Simulation summary

Task: estimate the GW (G0W0@r2SCAN) result for monoclinic PbGe4O9 [No. 5].
Answer: computed minimum direct band gap 5.540 eV

Task: estimate the r²SCAN result for LuCl3 [P63/m].
Answer: computed minimum direct band gap 4.503 eV

Task: estimate the M08-SO result for Ba2HfZrF12 [C222] (+1% biaxial strain in the (100) plane).
Answer: computed minimum direct band gap 12.28 eV

Task: estimate the GW (G0W0@PBE) result for monoclinic C14H10Br2 [No. 14].
Answer: computed minimum direct band gap 5.772 eV

Task: estimate the MN15 result for Sr4CuAuBi2 [P4/mmm].
Answer: computed minimum direct band gap 1.389 eV

Q: What does GGA-PBEsol give for rhombohedral ordered Cd0.2Hg0.4Zn0.4S [No. 160]?
A: The computed minimum direct band gap is 0.274 eV.

Q: What does HSEsol give for cubic Rb3CoH6 [No. 225]?
A: The computed minimum direct band gap is 4.401 eV.

Task: estimate the optB88-vdW result for monoclinic ordered Ba0.25Sr0.5Ca0.25Te [No. 10].
Answer: computed minimum direct band gap 1.563 eV

Q: What does PBEsol0 give for monoclinic Ba2InSnP [No. 11] (remark: doubtful)?
A: The computed minimum direct band gap is 0.942 eV.

Task: estimate the r²SCAN result for alpha-Mg2V2O7.
Answer: computed minimum direct band gap 3.566 eV

Task: estimate the HSE06+D3 result for monoclinic BiSbS3 [No. 12] (with the lattice vectors of BiSbSe3).
Answer: computed minimum direct band gap 1.518 eV

Q: What does TASK give for triclinic Li2HPS4 [No. 1]?
A: The computed minimum direct band gap is 3.758 eV.

Q: What does HSE give for Ba2Cu2BiSb [P-4m2]?
A: The computed minimum direct band gap is 0.366 eV and the directionally averaged hole effective mass (harmonic mean) is 0.077 m0.

Q: What does DD-r2SCANH give for trigonal Ba3As2S8 [No. 164]?
A: The computed minimum direct band gap is 2.736 eV and the median photon energy hν for optical transitions is 7.803 eV.

Q: What does r2SCAN+rVV10 give for triclinic C24H15F6O8NS8 [No. 2]?
A: The computed minimum direct band gap is 0.410 eV.

Q: What does HSE give for orthorhombic Cs2GeClBr3 [No. 71] (-1% (001) biaxial strain)?
A: The computed minimum direct band gap is 1.864 eV, the directionally averaged hole effective mass (harmonic mean) is 0.197 m0, the energy relative to the unstrained structure is 1.105 meV/atom and the average in-plane stress (σ_xx + σ_yy)/2 (tensile > 0) is -0.444 GPa.

Task: estimate the LC-ωPBE result for monoclinic Ag4Zn2TiGeSe8 [No. 5].
Answer: computed minimum direct band gap 6.601 eV

Q: What does HSE06+D3(BJ) give for monoclinic C12Cl8N4S2 [No. 12]?
A: The computed minimum direct band gap is 0.971 eV.

Q: What does HSE give for Ag2MgSiS4 [Pmn21]?
A: The computed minimum direct band gap is 2.843 eV.

Q: What does SCAN give for TlI-type SnS?
A: The computed minimum direct band gap is 0.874 eV.
When SnS (orthorhombic, Pnma) is measured, the smallest direct gap is 1.3 eV (approximate).

Q: What does HSE06+D3(BJ) give for C4Se6 [P21/c]?
A: The computed minimum direct band gap is 1.790 eV and the directionally averaged hole effective mass (harmonic mean) is 1.212 m0.

Q: What does HSE give for monoclinic K7Ag5Sb4O16 [No. 3]?
A: The computed minimum direct band gap is 2.686 eV and the directionally averaged hole effective mass (harmonic mean) is 1.845 m0.

Q: What does HSE06+D3(BJ) give for C10H20MgO12 [P-1]?
A: The computed minimum direct band gap is 4.259 eV.

Task: estimate the HSE result for MgCd5S6 [C222].
Answer: computed minimum direct band gap 2.540 eV and directionally averaged hole effective mass (harmonic mean) 0.428 m0

Task: estimate the HSE12 result for rhombohedral double perovskite Ba2BiTaO6 (remark: doubtful: the cell's symmetry or starting geometry may have kept it from a lower structure).
Answer: computed minimum direct band gap 3.966 eV
Measurements on Ba2BiTaO6 (R-3) find a band gap of 3.2 eV (film, 40 nm, optical absorption).

Q: What does HSE give for tetragonal NaHg2GaS4 [No. 121] (with the lattice vectors of AgHg2GaS4)?
A: The computed minimum direct band gap is 1.918 eV.

Q: What does HISS give for trigonal Y2Se3 [No. 164] (+0.75% [1-100]/[0001] shear strain)?
A: The computed minimum direct band gap is 2.654 eV, the directionally averaged hole effective mass (harmonic mean) is 0.300 m0 and the median photon energy hν for optical transitions is 5.600 eV.

Task: estimate the GGA-PBEsol result for trigonal LaTaN2O [No. 154].
Answer: computed minimum direct band gap 1.389 eV
In experiments on LaTaN2O (alloy, Imma), the band gap is 2.0 eV (optical measurement).

Q: What does r2SCANh give for Ge-III?
A: The computed minimum direct band gap is 1.120 eV.

Q: What does PBE0 give for trigonal ordered In0.75Ga0.25P0.25As0.75 [No. 156] ((0001) in-plane biaxial strain of +1.5%, no out-of-plane cell relaxation)?
A: The computed minimum direct band gap is 1.038 eV.

Task: estimate the r2SCAN+D3(BJ)-ATM result for monoclinic C3H9ISn [No. 11].
Answer: computed minimum direct band gap 4.466 eV

Q: What does PBE0 give for tetragonal MgAu2SiTe4 [No. 121]?
A: The computed minimum direct band gap is 1.289 eV.